[r²SCAN] PbGeSi4 in Imm2: calculated smallest direct gap = 0.216 eV
[PBEsol] TiZr2HfO8 in C222, (001) in-plane biaxial strain of -3% (remark: doubtful): hole mass (harmonic mean over directions) = 2.405 m_e
[GFN1-xTB (tight binding)] BN in F-43m, under 6 GPa pressure: mean electron effective mass = 0.89 electron masses
[AM05] AlGa3SbAs3 in Cm: volume = 24.7 Å³ per atom
[PBE] Al7Co3Ti6 in Pmm2, under 10 GPa pressure: lattice constant a = 3.710 Å, lattice constant b = 3.897 Å, lattice constant c = 15.22 Å, density = 4.926 g/cm³, mean distance to the nearest neighbour = 2.602 Å, shortest distance from Al to its first shell of neighbours = 2.526 Å
[PBEsol] Ba2H3NO6 in P-62m, uniaxial strain ∥ [0001]: +1%: hole mass (harmonic mean over directions) = 1.298 m_e, energy relative to the unstrained cell = 0.190 meV/atom, uniaxial stress, positive in tension = 0.769 GPa
[PBE] Sn5S2Se3 in R-3m: volume = 26.6 Å³ per atom
[PBEsol] NbTaC2 in P4/mmm: density of states within about 0.2 eV of the Fermi level = 0.338 states/eV per atom, mean Fermi velocity = 8.476 10⁵ m/s
[PBEsol] Mo2N in R-3m: lattice constant a = 2.872 Å, lattice constant c = 14.77 Å, density = 9.727 g/cm³, mean distance to the nearest neighbour = 2.126 Å, shortest distance from Mo to its first shell of neighbours = 2.126 Å, longest distance from Mo to its first shell of neighbours = 2.126 Å [lab value: Mo2N (phase not stated): density = 9.46 g/cm³]
[r²SCAN] MoWGe2Si2 in Amm2, (001) in-plane biaxial strain of +1%: energy relative to the unstrained cell = 4.037 meV/atom, mean in-plane stress, positive in tension = 4.463 GPa
[PBEsol] TiHfPb2O6 in Pmm2, (001) in-plane biaxial strain of +1.6%: energy relative to the unstrained cell = 4.861 meV/atom, mean in-plane stress, positive in tension = 3.864 GPa
[vdW-DF] Rh2S3 in R-3c, under 1.5 GPa pressure: volume = 17.4 Å³ per atom [lab value: Rh2S3 (Pbcn) at ambient pressure: volume = 15.54 Å³/atom (diffraction)]
[PBE] TiHfSi2 in Pmc21 (remark: doubtful): density of states at the Fermi level = 0.250 states/eV per atom
[PBEsol] VTe2 in Pa-3: net magnetic moment = 0.99 μB per atom
[LDA] InB3N2As2 in R3m, under 4 GPa pressure: calculated band gap = 0.00 eV
[HSEsol] Sn2Ge2SSe3, freestanding sheet: calculated smallest direct gap = 1.558 eV
[PBE+D3(BJ)] CsCl-type CsBr in Pm-3m: static dielectric constant = 7.7 [lab value: static permittivity = 6.51 (CsCl type)]
[HSE06@PBE] Cd2SrF6 in P-3m1, same cell size and shape as SrCa2F6: calculated smallest direct gap = 6.144 eV
[r²SCAN] Sn2VLaO7 in Cmme: largest spin moment on one atom = 1.830 μB
[PBEsol] anhydrite (CaSO4) in Cmcm, (010) in-plane biaxial strain of -1.5% (remark: without LO-TO splitting): highest zone-center phonon frequency = 1113 cm⁻¹ [lab value: unstrained CaSO4 (Cmcm): highest zone-centre phonon = 1160 cm⁻¹ (Raman)]
[PBE] IrTiO4 in Cmmm: calculated band gap = 0.00 eV
[rev-vdW-DF2] Ge4SSeTe2 in Pm: lattice constant a = 4.556 Å, lattice constant b = 3.991 Å, lattice constant c = 11.15 Å, density = 5.377 g/cm³, mean distance to the nearest neighbour = 2.626 Å, β of the conventional cell = 90.53 °
[PBE] HgZn2STe2 in P3m1: shear modulus (Hill average) = 17.25 GPa, Young's modulus (Hill average) = 45.68 GPa, elastic constant C11 = 65.08 GPa, elastic constant C12 = 30.76 GPa, elastic constant C13 = 28.39 GPa, elastic constant C33 = 86.54 GPa
[PBE+D3(BJ)] ZrPtAs2Cl2 in P2/m, at 3 GPa: density of states within about 0.2 eV of the Fermi level = 0.361 states/eV per atom
[PBE] CoCuLi4O4 in P2/m, (001) in-plane biaxial strain of -0.5%: volume = 9.5 Å³ per atom
[MACE-MPA-0 (machine-learned potential)] AgLiCSe3 in Cc: shear modulus (Hill average) = 8.44 GPa, Young's modulus (Hill average) = 22.79 GPa
[WC] Al2Mo in I4/mmm: density of states within about 0.2 eV of the Fermi level = 0.923 states/eV per atom, mean Fermi velocity = 3.031 10⁵ m/s
[RPBE] Cu2Sc in I4/mmm, under 10 GPa pressure: density of states within about 0.2 eV of the Fermi level = 0.380 states/eV per atom, mean Fermi velocity = 5.054 10⁵ m/s
[PBEsol+SOC] ThP in Pm-3m (remark: without LO-TO splitting): highest zone-center phonon frequency = 208 cm⁻¹
[LDA] HfSr2GeO6 in Fm-3m: calculated band gap = 4.39 eV
[PET-MAD-S 1.6 (machine-learned potential)] AlInScN3 in P3m1: elastic constant C44 = 123.1 GPa
[HSE06] PbSb2Te4, freestanding sheet: ionization potential = 5.43 eV